According to rVV10, Sc2BiSbTe6 (space group Cm) has a calculated largest eigenvalue gap in the neighborhood of the Fermi level of 0.732 eV and a calculated gap between the highest occupied and lowest unoccupied levels of 0.732 eV.
According to r2SCAN0, chalcopyrite AlAgSe2 has a calculated largest eigenvalue gap in the neighborhood of the Fermi level of 3.374 eV and a calculated gap between the highest occupied and lowest unoccupied levels of 3.374 eV. As measured, it has a band gap of 2.55 eV (chalcopyrite).
At the r2SCAN level, Sb substituting for Se (site 1 of 2) in Mg3Se2Te (space group Cc) (1 in 16) shows a calculated largest eigenvalue gap in the neighborhood of the Fermi level of 1.670 eV and a calculated gap between the highest occupied and lowest unoccupied levels of 0.558 eV.
At the GW (G0W0 from r2SCAN) level, Te_Al in Rh2O3(II)-type Al2O3 (6.25% Te-doped) (remark: doubtful) shows a calculated largest eigenvalue gap in the neighborhood of the Fermi level of 2.701 eV. Measurements on undoped Al2O3 (sapphire, R-3c) find a band gap of 9.0 eV.
According to LDA, monoclinic Bi2SrO4 (space group C2/m, no. 12) has a calculated largest eigenvalue gap in the neighborhood of the Fermi level of 2.590 eV and a calculated gap between the highest occupied and lowest unoccupied levels of 2.590 eV.
According to DD-RSH-CAM, beta-PtO2 (space group Pnnm, no. 58) has a calculated largest eigenvalue gap in the neighborhood of the Fermi level of 2.162 eV and a calculated gap between the highest occupied and lowest unoccupied levels of 2.162 eV. When PtO2 (P-3m1) is measured, the band gap is 1.3 eV (film, optical).
At the r2SCAN level, neutral Fe_i in monoclinic FeNa4O3 (space group Cc, no. 9) (supercell size: 48 atoms) (remark: doubtful) shows a calculated largest eigenvalue gap in the neighborhood of the Fermi level of 0.544 eV.
At the HSE06 level, neutral F_i in rhombohedral ordered Ba0.8Sr0.2Te (space group R-3m, no. 166) (supercell size: 30 atoms) (remark: doubtful: the k-mesh, or the interpolation on it, may be too coarse) shows a calculated largest eigenvalue gap in the neighborhood of the Fermi level of 2.353 eV.